Calculations on In7P5As2 (Imm2) (Imm2 order with 29% unlike pairs) with GFN1-xTB (tight binding) (remark: without LO-TO splitting) yield a highest zone-center phonon of 350 cm⁻¹.

Calculations on the Ti-Al compound TiAl (P6̄m2) (pressurized to 4 GPa) with AM05 (remark: without LO-TO splitting) yield a highest zone-center phonon of 370 cm⁻¹.

Calculations on Ga₂Cd₃SnO₈ (gallium cadmium tin oxide) (Cm) with SevenNet-0 (machine-learned potential) (remark: without LO-TO splitting) yield a highest zone-center phonon of 716 cm⁻¹.

Calculations on SiGe (P-3m1) (on the lattice of SiSn) with GFN1-xTB (tight binding) (remark: without LO-TO splitting) yield a highest zone-center phonon of 337 cm⁻¹. In experiments on Si0.5Ge0.5 (diamond-type random alloy, Fd-3m), the highest zone-centre phonon is 490 cm⁻¹ (film, 300 K, Raman scattering).

With PET-MAD-S 1.6+D3(BJ) (machine-learned potential), we obtain for GaSb (gallium antimonide) (-1% isotropic strain within the (001) plane) (remark: without LO-TO splitting) a highest zone-center phonon of 230 cm⁻¹. When unstrained GaSb (zinc blende, F-43m) is measured, the highest zone-centre phonon is 225.6 cm⁻¹ (Raman scattering).

With DFT-PBEsol, we obtain for Li2MnCoP2 (P-4m2) (+0.5% biaxial strain in the (001) plane) (remark: without LO-TO splitting) a highest zone-center phonon of 423 cm⁻¹.

Calculations on Sn₅Ge₇ (tin germanide) (P3) with GFN1-xTB (tight binding) (remark: without LO-TO splitting) yield a highest zone-center phonon of 248 cm⁻¹.

Calculations on hcp Ti (+2.4% isotropic strain within the (0001) plane) with DFT (LDA) (remark: without LO-TO splitting) yield a highest zone-center phonon of 232 cm⁻¹.

With DFT-PBEsol, we obtain for CaC2-type LuC2 (I4/mmm) (remark: without LO-TO splitting) a highest zone-center phonon of 1624 cm⁻¹.

Calculations on 4H-SiC (P6₃mc) (+4.5% biaxial strain parallel to (0001), zero out-of-plane strain) with DFT-PBEsol (remark: without LO-TO splitting) yield a highest zone-center phonon of 856 cm⁻¹. As measured, unstrained SiC (3C (zinc blende), F-43m) has a highest zone-centre phonon of 797.5 cm⁻¹ (292 K, FTIR reflectance).

With DFT-PBEsol, we obtain for Ga6PAs2Sb3 (Pm) (remark: without LO-TO splitting) a highest zone-center phonon of 329 cm⁻¹.

With PET-MAD-S 1.6 (machine-learned potential), we obtain for GaYN₂ (gallium yttrium nitride) (P4/mmm) (remark: without LO-TO splitting) a highest zone-center phonon of 559 cm⁻¹.

Calculations on Ag₃SBr (R3) (at the lattice parameters of Ag₃SI) with DFT-r2SCAN (remark: without LO-TO splitting) yield a highest zone-center phonon of 248 cm⁻¹.

With optB88-vdW, we obtain for SrRuN2 (P4/nmm) (remark: without LO-TO splitting) a highest zone-center phonon of 694 cm⁻¹.

With GFN1-xTB (tight binding), we obtain for TiO₂ (anatase) (-1.5% [001] uniaxial strain) (remark: without LO-TO splitting) a highest zone-center phonon of 531 cm⁻¹. Experimentally, unstrained TiO2 (anatase, I41/amd) has a highest zone-centre phonon of 639 cm⁻¹ (powder, Raman).

With PBEsol+U, we obtain for anti-ReO3 Cu₃N (remark: without LO-TO splitting) a highest zone-center phonon of 667 cm⁻¹. Experimentally, Cu3N (cubic anti-ReO3, Pm-3m) has a highest zone-centre phonon of 629.1 cm⁻¹ (film, FTIR reflectivity and transmissivity).

Calculations on CdHgI4 (P-4m2) with PBE+D3(BJ) (remark: without LO-TO splitting) yield a highest zone-center phonon of 160 cm⁻¹.

With DFT-PBE, we obtain for O'3-NaNiO₂ (remark: without LO-TO splitting) a highest zone-center phonon of 558 cm⁻¹.

Calculations on Cd₄S₃Se (Pm) with DFT-PBEsol (remark: without LO-TO splitting) yield a highest zone-center phonon of 291 cm⁻¹.

Calculations on In₂PAs (P4̄m2) (+1.6% biaxial strain parallel to (110), zero out-of-plane strain) with DFT (LDA) (remark: without LO-TO splitting) yield a highest zone-center phonon of 292 cm⁻¹.

Calculations on an ultrathin sheet of WSSe (in-plane εxx = εyy = +1.2%) with DFT-r2SCAN (remark: without LO-TO splitting) yield a highest zone-center phonon of 414 cm⁻¹.

Calculations on trigonal Te (+1.5% isotropic strain within the (101̄0) plane) with DFT-PBEsol (remark: without LO-TO splitting) yield a highest zone-center phonon of 123 cm⁻¹. Experimentally, unstrained Te (crystalline tellurium (helical chains), P3121) has a highest zone-centre phonon of 144 cm⁻¹ (Raman spectroscopy).

With DFT-PBE, we obtain for B₆P (R3̄m) (remark: without LO-TO splitting) a highest zone-center phonon of 1040 cm⁻¹.

Calculations on HgMg₃S₃Se (P3m1) with PET-OMat-S+D3(BJ) (machine-learned potential) (remark: without LO-TO splitting) yield a highest zone-center phonon of 376 cm⁻¹.

Calculations on Ag2Sb (R-3m) with DFT-PBEsol (remark: without LO-TO splitting) yield a highest zone-center phonon of 153 cm⁻¹.

Calculations on Li₂VNbO₆ (lithium vanadium niobium oxide) (P4/m) with DFT-PBEsol (remark: without LO-TO splitting) yield a highest zone-center phonon of 846 cm⁻¹.

With PET-OMAD-S (machine-learned potential), we obtain for InB₂AlN₄ (P3m1) (remark: without LO-TO splitting) a highest zone-center phonon of 1184 cm⁻¹.

Calculations on La3Ga (Pm-3m) with DFT-PBE (remark: without LO-TO splitting) yield a highest zone-center phonon of 101 cm⁻¹.

With rev-vdW-DF2, we obtain for Al2B2N3P (Pmm2) (remark: without LO-TO splitting) a highest zone-center phonon of 1401 cm⁻¹.

Calculations on CsLuTi₂O₆ (cesium lutetium titanium oxide) (Amm2) with MACE-MPA-0 (machine-learned potential) (remark: without LO-TO splitting) yield a highest zone-center phonon of 733 cm⁻¹.

Calculations on YSc₃AlInAs₆ (Pmm2) with SevenNet-l3i5 (machine-learned potential) (remark: without LO-TO splitting) yield a highest zone-center phonon of 249 cm⁻¹.

With AM05, we obtain for Zn2SeTe (R3m) (remark: without LO-TO splitting) a highest zone-center phonon of 210 cm⁻¹.